Compound & Symmetry & Case & Functional & Remark & Result & expt. \\
\hline
ordered Ga$_{0.5}$Al$_{0.5}$N & P3m1, no. 156 & -1.2% biaxial strain in the (0001) plane & PBEsol on HSE06 bands + spin-orbit coupling & - & electron mobility at 300 K (mean over directions) 1011 cm²/(V s); electron mobility at 300 K (in the strained plane, on average) 1042 cm²/(V s); electron mobility at 300 K (normal to the strained plane) 947.5 cm²/(V s); hole mobility at 300 K (mean over directions) 44.23 cm²/(V s); hole mobility at 300 K (in the strained plane, on average) 56.41 cm²/(V s); hole mobility at 300 K (normal to the strained plane) 19.87 cm²/(V s) & Ga0.5Al0.5N (alloy, P63mc): electron mobility = 33.6 cm²/(V s) (film, doped, 1.4e+18 carriers per cm³, 295 K, Hall mobility, van der Pauw Hall effect); Ga0.5Al0.5N (alloy, wurtzite, P63mc): hole mobility = 2.7 cm²/(V s) (film, 2.2e+17 carriers per cm³, p-type, Mg-doped, on AlN/sapphire template) \\
zincblende ZnTe & - & +1% uniaxial strain along [111] & PBEsol on HSE06 bands + spin-orbit coupling & - & electron mobility at 300 K (mean over directions) 1416 cm²/(V s); electron mobility at 300 K (along the stress) 1442 cm²/(V s); electron mobility at 300 K (across the stress, on average) 1402 cm²/(V s); hole mobility at 300 K (mean over directions) 196.2 cm²/(V s); hole mobility at 300 K (along the stress) 113.8 cm²/(V s); hole mobility at 300 K (across the stress, on average) 237.4 cm²/(V s) & unstrained ZnTe (F-43m): electron mobility = 340 cm²/(V s) (298 K); unstrained ZnTe (zinc blende, F-43m): hole mobility = 100 cm²/(V s) (approximate) \\
ordered AlP$_{0.5}$As$_{0.5}$ & P$\bar{4}$m2, no. 115 & +1.5% biaxial strain in the (001) plane & PBEsol on HSE06 bands + spin-orbit coupling & doubtful & electron mobility at 300 K (mean over directions) 574.9 cm²/(V s); electron mobility at 300 K (in the strained plane, on average) 483.5 cm²/(V s); electron mobility at 300 K (normal to the strained plane) 757.8 cm²/(V s); hole mobility at 300 K (mean over directions) 200.2 cm²/(V s); hole mobility at 300 K (normal to the strained plane) 247.8 cm²/(V s) & - \\
rock-salt BaTe & Fm-3m & - & PBEsol on HSE06 bands + spin-orbit coupling & - & electron mobility at 300 K (mean over directions) 55.80 cm²/(V s); hole mobility at 300 K (mean over directions) 39.18 cm²/(V s) & - \\
GaInN2 & P3m1 & - & PBEsol on HSE06 bands + spin-orbit coupling & - & electron mobility at 300 K (mean over directions) 1697 cm²/(V s); electron mobility at 300 K (in the basal plane) 1599 cm²/(V s); electron mobility at 300 K (along c) 1892 cm²/(V s); hole mobility at 300 K (mean over directions) 48.32 cm²/(V s); hole mobility at 300 K (in the basal plane) 55.95 cm²/(V s); hole mobility at 300 K (along c) 33.05 cm²/(V s) & - \\
BN & P-6m2 & - & PBEsol on HSE06 bands + spin-orbit coupling & - & electron mobility at 300 K (mean over directions) 35.35 cm²/(V s); electron mobility at 300 K (in the basal plane) 50.94 cm²/(V s); electron mobility at 300 K (along c) 4.183 cm²/(V s); hole mobility at 300 K (mean over directions) 92.44 cm²/(V s); hole mobility at 300 K (in the basal plane) 134.4 cm²/(V s); hole mobility at 300 K (along c) 8.573 cm²/(V s) & BN (cubic, F-43m): electron mobility = 200 cm²/(V s) (300 K), hole mobility = 500 cm²/(V s) (300 K, p-type, acceptor concentration 5e18 cm-3), hole mobility = 500 cm²/(V s) (5e+18 carriers per cm³, Hall mobility, p-type); BN (zincblende, F-43m): electron mobility = 200 cm²/(V s) (n-type, highest achieved, donor density 6e16 cm-3) \\
zincblende GaP & F$\bar{4}$3m, no. 216 & - & PBEsol on HSE06 bands + spin-orbit coupling & - & electron mobility at 300 K (mean over directions) 280.4 cm²/(V s); hole mobility at 300 K (mean over directions) 237.8 cm²/(V s) & electron mobility = 160 cm²/(V s) (zincblende, 300 K, drift mobility), hole mobility = 150 cm²/(V s) (300 K, handbook's upper value for pure samples) \\
3C-SiC & F$\bar{4}$3m, no. 216 & -3.6% biaxial strain in the (001) plane & PBEsol on HSE06 bands + spin-orbit coupling & - & electron mobility at 300 K (mean over directions) 2434 cm²/(V s); electron mobility at 300 K (in the strained plane, on average) 2110 cm²/(V s); electron mobility at 300 K (normal to the strained plane) 3081 cm²/(V s); hole mobility at 300 K (mean over directions) 256.4 cm²/(V s); hole mobility at 300 K (in the strained plane, on average) 277.6 cm²/(V s); hole mobility at 300 K (normal to the strained plane) 214.0 cm²/(V s) & unstrained SiC (3C, F-43m): electron mobility = 1000 cm²/(V s) (300 K, Hall mobility), hole mobility = 40 cm²/(V s) (298 K) \\
rocksalt MgO & - & - & PBEsol on HSE06 bands + spin-orbit coupling & - & electron mobility at 300 K (mean over directions) 296.8 cm²/(V s) & electron mobility = 10 cm²/(V s) (rocksalt, 300 K, Hall mobility) \\
zincite (ZnO) & - & - & PBEsol on HSE06 bands + spin-orbit coupling & - & electron mobility at 300 K (mean over directions) 316.6 cm²/(V s); electron mobility at 300 K (in the basal plane) 341.9 cm²/(V s); electron mobility at 300 K (along c) 266.2 cm²/(V s) & electron mobility = 200 cm²/(V s) (wurtzite, bulk), electron mobility = 150 cm²/(V s) (in the basal plane), electron mobility = 170 cm²/(V s) (wurtzite, single crystal, along c, 300 K, Hall mobility) \\
wurtzite BP & - & +1.6% biaxial strain in the (11-20) plane & PBEsol on HSE06 bands + spin-orbit coupling & doubtful & electron mobility at 300 K (mean over directions) 3096 cm²/(V s); electron mobility at 300 K (in the strained plane, on average) 3391 cm²/(V s); electron mobility at 300 K (normal to the strained plane) 2508 cm²/(V s); hole mobility at 300 K (mean over directions) 3308 cm²/(V s); hole mobility at 300 K (in the strained plane, on average) 2111 cm²/(V s) & unstrained BP (F-43m): hole mobility = 500 cm²/(V s) (300 K, drift mobility, purest material); unstrained BP (zincblende, F-43m): electron mobility = 40 cm²/(V s) (300 K, approximate) \\
B$_{3}$N$_{2}$As & I$\bar{4}$m2, no. 119 & - & PBEsol on HSE06 bands + spin-orbit coupling & - & electron mobility at 300 K (mean over directions) 523.7 cm²/(V s); electron mobility at 300 K (in the basal plane) 700.7 cm²/(V s); electron mobility at 300 K (along c) 169.7 cm²/(V s); hole mobility at 300 K (mean over directions) 82.23 cm²/(V s); hole mobility at 300 K (in the basal plane) 121.2 cm²/(V s); hole mobility at 300 K (along c) 4.363 cm²/(V s) & - \\
Zn2STe & P3m1 & -2% biaxial strain in the (0001) plane & PBEsol on HSE06 bands + spin-orbit coupling & - & electron mobility at 300 K (mean over directions) 475.3 cm²/(V s); electron mobility at 300 K (in the strained plane, on average) 444.7 cm²/(V s); electron mobility at 300 K (normal to the strained plane) 536.4 cm²/(V s); hole mobility at 300 K (mean over directions) 172.3 cm²/(V s); hole mobility at 300 K (in the strained plane, on average) 243.6 cm²/(V s); hole mobility at 300 K (normal to the strained plane) 29.80 cm²/(V s) & - \\
AlBN$_{2}$ & P3m1, no. 156 & -0.75% uniaxial strain along [1-100] & PBEsol on HSE06 bands + spin-orbit coupling & - & electron mobility at 300 K (mean over directions) 138.7 cm²/(V s); electron mobility at 300 K (along the stress) 101.7 cm²/(V s); electron mobility at 300 K (across the stress, on average) 157.3 cm²/(V s) & - \\
rhombohedral Al$_{4}$C$_{3}$ & - & - & PBEsol on HSE06 bands + spin-orbit coupling & - & electron mobility at 300 K (mean over directions) 250.3 cm²/(V s); electron mobility at 300 K (in the basal plane) 311.5 cm²/(V s); electron mobility at 300 K (along c) 127.7 cm²/(V s); electron mobility at 300 K (along the stress) 127.7 cm²/(V s); electron mobility at 300 K (across the stress, on average) 311.5 cm²/(V s); hole mobility at 300 K (mean over directions) 22.76 cm²/(V s) & - \\
Zn2SSe & P-4m2 & - & PBEsol on HSE06 bands + spin-orbit coupling & - & electron mobility at 300 K (mean over directions) 544.6 cm²/(V s); electron mobility at 300 K (in the basal plane) 543.4 cm²/(V s); electron mobility at 300 K (along c) 547.1 cm²/(V s); electron mobility at 300 K (in the strained plane, on average) 543.4 cm²/(V s); electron mobility at 300 K (normal to the strained plane) 547.1 cm²/(V s); hole mobility at 300 K (mean over directions) 70.46 cm²/(V s) & - \\